Computed values

When WSe2 (space group P63/mmc) (on the lattice of WS2) is calculated with rev-vdW-DF2 (remark: without LO-TO splitting), the highest-frequency Γ mode without LO–TO splitting is 319 cm^-1. In experiments on unstrained WSe2 (P63/mmc), the highest zone-centre phonon is 310 cm⁻¹ (resonant Raman scattering).
When ordered Ge₀.₅Si₀.₅O₂ (space group #65) (+2% biaxial strain in the (001) plane) is calculated with DFT (PBEsol) (remark: without LO-TO splitting), the highest-frequency Γ mode without LO–TO splitting is 835 cm^-1.
When ordered Sn₀.₆₂₅Si₀.₃₇₅ (space group #215) is calculated with DFT (PBE) (remark: without LO-TO splitting), the highest-frequency Γ mode without LO–TO splitting is 316 cm^-1.
When tetragonal perovskite BaTiO₃ (-3.6% biaxial strain in the (001) plane) is calculated with DFT (PBE) (remark: without LO-TO splitting), the highest-frequency Γ mode without LO–TO splitting is 684 cm^-1. In the lab, unstrained BaTiO3 (P4mm) shows a highest zone-centre phonon of 515 cm⁻¹ (single crystal, Raman).
We ran GFN1-xTB (tight binding) on zinc-blende AlP (space group F-43m) (+3.6% uniaxial strain along [110]) (remark: without LO-TO splitting) and found that its highest-frequency Γ mode without LO–TO splitting is 368 cm^-1. Experiment gives unstrained AlP (zincblende, F-43m) a zone-centre TO phonon of 54.5 meV.
We ran DFT (PBE) on KI (space group Pm-3m) (remark: without LO-TO splitting) and found that its highest-frequency Γ mode without LO–TO splitting is 63 cm^-1. Experimentally, KI (Fm-3m) has a highest zone-centre phonon of 101 cm⁻¹ (film, far-infrared transmission).
When ordered In₀.₈Al₀.₂P (space group #160) is calculated with PET-OMAD-S (machine-learned potential) (remark: without LO-TO splitting), the highest-frequency Γ mode without LO–TO splitting is 427 cm^-1.
We ran SevenNet-0 (machine-learned potential) on NiCuMg (space group #156) (remark: without LO-TO splitting) and found that its highest-frequency Γ mode without LO–TO splitting is 315 cm^-1.
We ran GFN1-xTB (tight binding) on ordered Sn₀.₁₂₅Si₀.₈₇₅ (space group #38) (remark: without LO-TO splitting) and found that its highest-frequency Γ mode without LO–TO splitting is 461 cm^-1.
When ordered Sc₀.₅Al₀.₅N (space group #12) (-3% uniaxial strain along [001]) is calculated with DFT (PBEsol) (remark: without LO-TO splitting), the highest-frequency Γ mode without LO–TO splitting is 736 cm^-1.
We ran PET-OMat-S (machine-learned potential) on YBi₂FeO₆ (space group #146) (remark: without LO-TO splitting) and found that its highest-frequency Γ mode without LO–TO splitting is 601 cm^-1.
When Ba₂YTaO₆ (space group #225) is calculated with DFT (PBE) (remark: without LO-TO splitting), the highest-frequency Γ mode without LO–TO splitting is 796 cm^-1.
When a 2D form of Cu₂WS₄ (+1% biaxial strain in its plane) is calculated with DFT (PBEsol) (remark: without LO-TO splitting), the highest-frequency Γ mode without LO–TO splitting is 455 cm^-1.
When TiBiFe₂O₆ (space group #146) is calculated with MACE-MPA-0 (machine-learned potential) (remark: without LO-TO splitting), the highest-frequency Γ mode without LO–TO splitting is 609 cm^-1.
When cubic HfO₂ (space group #225) is calculated with DFT (PBE) (remark: without LO-TO splitting), the highest-frequency Γ mode without LO–TO splitting is 575 cm^-1. In the lab, HfO2 (monoclinic, P21/c) shows a highest zone-centre phonon of 774 cm⁻¹ (highest Raman-active mode, Raman spectroscopy).
We ran MACE-MPA-0 (machine-learned potential) on Al₂PCl (space group #31) (remark: without LO-TO splitting) and found that its highest-frequency Γ mode without LO–TO splitting is 504 cm^-1.